First-principles data

Task: estimate the DFT-r2SCAN result for Al4PAs2Sb (Amm2).
Answer: mean atomic volume 23.8 A^3/atom

Q: What does DFT (LDA) give for Fe₂NiB₃ (Cmcm)?
A: The maximum atom-resolved spin moment is 0.569 μB.

Q: What does DFT (LDA) give for rock-salt SrS (Fm-3m)?
A: The conduction-band effective mass is 0.45 m0.

Task: estimate the DFT-PBE result for Ta₄CN₂ (I-4m2).
Answer: calculated VBM–CBM gap 0.00 eV

Task: estimate the PET-MAD-S 1.6+D3(BJ) (machine-learned potential) result for Mo2TeSSe2 (R3m) (2 + 2 superlattice).
Answer: mean atomic volume 21.0 A^3/atom

Task: estimate the DFT-PBE result for B2 MgAu.
Answer: mean atomic volume 18.0 A^3/atom
When MgAu (Pm-3m) is measured, the volume is 17.31 Å³/atom (diffraction).

Task: estimate the PBE+D3(BJ) result for 3R-MoSSe (R3m).
Answer: conduction-band effective mass 0.58 m0

Q: What does rev-vdW-DF2 give for a 2D slab of WSe₂ (two layers, parallel, Se over W)?
A: The lattice parameter a is 3.302 angstrom, the mean NN distance is 2.545 angstrom, the thickness excluding van der Waals radii is 9.932 angstrom and the centre-to-centre interlayer spacing is 6.560 angstrom.

Task: estimate the DFT-r2SCAN result for Zn4TeSeS2 (Pm) (2 + 2 superlattice).
Answer: mean atomic volume 22.5 A^3/atom

Task: estimate the rSCAN result for ordered Hf₀.₅Zr₀.₅Ge₀.₅Si₀.₅O₄ (I-4) (1 + 1 superlattice) (remark: doubtful: it includes the strain energy of another functional's geometry).
Answer: formation energy -3.16 eV per atom

Task: estimate the DFT-PBEsol result for ordered Na₀.₅Li₀.₅Ta₀.₅Nb₀.₅O₃ (R3) (1 + 1 superlattice).
Answer: m_h* (harmonic average over directions) 2.540 m0

Task: estimate the HSE06@PBE result for a sheet of PbBr2 (two layers, parallel, Br over Br).
Answer: ionization potential (IP) 7.52 eV

Task: estimate the PET-MAD-S 1.6 (machine-learned potential) result for Ga₃PAsSb (Cm).
Answer: modulus of rigidity (Hill average) 39.28 GPa, Young's modulus (Voigt–Reuss–Hill average) 97.30 GPa and frequency of the highest optical mode at Γ in the computed cell 345.4 cm⁻¹

Q: What does DFT-PBEsol give for Hf2CN (P4/mmm) (1 + 1 superlattice)?
A: The density of states within about 0.4 eV of the Fermi energy is 0.221 states/eV per atom.

Task: estimate the DFT-PBEsol result for AlYO3 (R-3c).
Answer: crystallographic density D_x 5.405 g/cm^3, mean NN distance 1.957 angstrom, lattice parameter a 5.261 angstrom, unit-cell edge length c 12.61 angstrom and average bond length from Y to its 12 closest atoms 2.627 angstrom
In experiments on AlYO3 (orthorhombic, Pnma), the density is 5.35 g/cm³ (single crystal, undoped).

Task: estimate the DFT-HSE06 result for a 2D slab of InS.
Answer: calculated VBM–CBM gap 2.78 eV